[PBEsol] Co₈N (space group Fm-3m, #225), [001]–[110] shear strain: +1.5%: calculated band-gap energy = 0.00 eV
[PBEsol+D3(BJ)] chalcopyrite ZnSnP₂ (space group I-42d, #122), (100) biaxial strain, ε = +2.4%: calculated band-gap energy = 0.51 eV; vs experiment: unstrained ZnSnP2 (I-42d): band gap = 1.66 eV
[rSCAN] Ga₂BN₂P (space group Imm2, #44): calculated band-gap energy = 1.63 eV
[TASK] ordered Ba₀.₂₅Ca₀.₇₅Ge₂ (space group R32, #155): calculated band-gap energy = 0.22 eV
[HSE06] Fr₂Tl₂I₃Br (space group Pm, #6), uniaxial strain ε = +2% along [001]: calculated band-gap energy = 3.78 eV
[PBEsol+D3(BJ)] Ca₂N₂Se (space group C2/c, #15): calculated band-gap energy = 0.00 eV
[HISS] Zr₆In₂N (space group Fm-3m, #225): calculated band-gap energy = 0.00 eV
[PBEsol] ordered Si₀.₅Ge₀.₅ (space group Pmma, #51), (010) biaxial strain, ε = +4.5%: calculated band-gap energy = 0.00 eV; vs experiment: Si0.5Ge0.5 (alloy, amorphous): optical gap = 1.43 eV (film, hydrogenated a-Si,Ge:H, about 50 at.% Ge, magnetron sputtered, Tauc plot)
[SOGGA11-X] delafossite AgAlO₂ (space group R-3m, #166), uniaxial strain ε = -0.75% along [1-100]: calculated band-gap energy = 4.92 eV; vs experiment: unstrained AgAlO2 (3-layer polytype, R-3m): band gap = 3.2 eV (powder, diffuse reflectance)
[PBEsol+DMFT] HfTiSi₄C₆ (space group Cm, #8): calculated band-gap energy = 0.68 eV
[HSE06] Hg₄SSeTe₂ (space group I-42m, #121), uniaxial strain ε = +1.2% along [110]: calculated band-gap energy = 0.00 eV
[HSE06] LaPdSi (space group I4₁md, #109), uniaxial strain ε = +2.25% along [110]: calculated band-gap energy = 0.00 eV
[PBEsol] SnSi5 (space group P3m1), +3% biaxial strain in the (0001) plane (remark: doubtful: the gap is so narrow that the bands may be crossed or inverted): calculated band-gap energy = 0.08 eV
[r2SCAN0] MgHe2TiF6 (space group Fm-3m): calculated band-gap energy = 8.01 eV
[HSE06+D3(BJ)] In₂Ga₂TeSe₂S (space group Cm, #8): calculated band-gap energy = 1.28 eV
[evGW0@r2SCAN] ordered Cd₀.₂Zn₀.₈O (space group I-4m2, #119): calculated band-gap energy = 1.89 eV
[LDA] Li5HF4 (space group R-3m), +3% biaxial strain in the (0001) plane: calculated band-gap energy = 4.93 eV
[HSE06] AlB₂N₃ (space group P3m1, #156), pressure: 3 GPa: calculated band-gap energy = 4.47 eV
[HSE06] TaPt2 (space group Cmcm): calculated band-gap energy = 0.00 eV
[r²SCAN] NbMoSi₂ (space group Imm2, #44), same cell size and shape as NbMoAs₂: calculated band-gap energy = 0.00 eV
[DD-r2SCANH] Mg₄ZnS₂Te₃ (space group Imm2, #44): calculated band-gap energy = 3.34 eV
[HSE06] GaB₂P₃ (space group P3m1, #156), pressure: 16 GPa: calculated band-gap energy = 0.22 eV
[HSE06] ZnSiN₂ (space group R-3m, #166), uniaxial strain ε = +0.5% along [0001]: calculated band-gap energy = 3.70 eV
[r2SCANh] Ag₂CuTaTe₄ (space group P-42m, #111): calculated band-gap energy = 1.90 eV